Computed values

When TiMo₄ in C2/m (+3% isotropic strain within the (010) plane) is calculated with r2SCAN, the volume is 16 Å³ per atom.

We ran r2SCAN on ScNbO₄ in I4₁/amd and found that its volume is 13 Å³ per atom.

When VWB₄ in Pmmm (uniaxial strain ε = +2% along [100]) is calculated with HISS+SOC, the volume is 8 Å³ per atom.

When VGaF3 in Pm-3m (-2% biaxial strain in the (001) plane) is calculated with HSE06, the volume is 14 Å³ per atom.

We ran PBEsol on Cu₄Al in P2₁3 and found that its volume is 12 Å³ per atom.

We ran EAM (force field) on Ti₂Co₄Al₃ in P3̄m1 and found that its volume is 14 Å³ per atom.

We ran HSE06 on NaCaTiBiO₆ in F4̄3m and found that its volume is 13 Å³ per atom.

We ran r2SCAN on Na₃NiO₂ in P4₂/mnm and found that its volume is 15 Å³ per atom.

When Sr₃CuMoO₆ in C2/c is calculated with PBEsol, the volume is 14 Å³ per atom.

When Ba₂MgAs₂ in Cmc2₁ is calculated with r2SCAN, the volume is 33 Å³ per atom.

We ran r2SCAN on Cs₂U₂O₇ in C2/m and found that its volume is 20 Å³ per atom.

When unstrained Ag (Fm-3m) is measured, the volume is 17.06 Å³/atom (diffraction). When Ag (-1.5% isotropic strain within the (110) plane) is calculated with SevenNet-0 (machine-learned potential), the volume is 18 Å³ per atom.